Hf3TiV2Si4Ge2 in Pmm2 / r²SCAN / electronic DOS in a window of about ±0.4 eV centered on the Fermi energy: 0.633 states/eV per atom / highest Γ-point phonon frequency of the simulation cell: 370.1 cm-1
Y2Sc4Sn3O2 in I4/mmm, (101)-oriented surface, film 8.5 angstroms in thickness / r²SCAN+D3(BJ) (remark: doubtful: the gap is so narrow that the bands may be crossed or inverted) / calculated energy band gap: 0.04 eV
SrWO4 in Cmc21, (110) surface, 11.2 Å film / optB88-vdW (remark: doubtful: the cells may differ in a second way, such as a distortion that only some of them made, so their differences needn't come from the stated change) / EA: 3.08 eV
Au3Ag in Pmm2, neutral gold-on-silver antisite, 32-site supercell, μ_Ag at the Ag-rich limit / LDA (remark: doubtful: it includes the strain energy of another functional's geometry) / defect formation enthalpy ΔHf: 0.10 eV
Al2Ti2GeO9 in C2/m, S substituting for O (site 3 of 7), 1 in 18 / r²SCAN / ΔE_sub: 3.01 eV
MoTe2 in P-6m2, freestanding sheet, thickness 1 layer / rVV10 / cleavage energy: 0.43 J/m^2
Hf3Si2 in P4/mbm / HISS / electronic DOS in a window of about ±0.4 eV centered on the Fermi energy: 0.464 states/eV per atom
V10CuAu in C2/m / vdW-DF2 / volume per atom: 14.4 A^3/atom
CaGdLi2Pb2 in C2/m / r²SCAN / magnetization M: 1.18 μB/atom
A15 Nb3Al / PBEsol / formation energy: -0.18 eV per atom; vs experiment: formation enthalpy -77 kJ/mol (powder, 298 K, Knudsen effusion vapour pressure)
ordered Rb2Se0.5Te0.5 in R-3m, neutral rubidium vacancy (4-fold site), supercell of 24 atoms / PBEsol / total spin moment ms of the cell: 1 μB / highest spin magnetic moment among all atomic sites: 0.086 μB
Y2AgGa9 in P4/mmm, neutral Y vacancy, 24-atom cell / rMS-RPBEl / electronic DOS in a window of about ±0.4 eV centered on the Fermi energy: 0.367 states/eV per atom
Au3AgSn3 in R-3, (10-11)-oriented surface, film 12.9 angstroms in thickness / LDA (remark: doubtful: it includes the strain energy of another functional's geometry) / surface energy: 0.78 J/m^2
LaCdIn2Al4 in P4/mmm / r²SCAN / density: 5.260 g cm⁻³ / mean nearest-neighbour distance: 2.836 Å / length of lattice vector a: 4.798 Å / length of lattice vector c: 8.076 Å / mean bond length at the In site for 5-fold coordination: 2.733 Å
LaYAgCu, (110) film, about 8 Å thick / MS1 / electronic DOS in a window of about ±0.2 eV centered on the Fermi energy: 0.823 states/eV per atom
Zr3Ti3SiAs2 in P-62m / r²SCAN / electronic DOS in a window of about ±0.2 eV centered on the Fermi energy: 0.363 states/eV per atom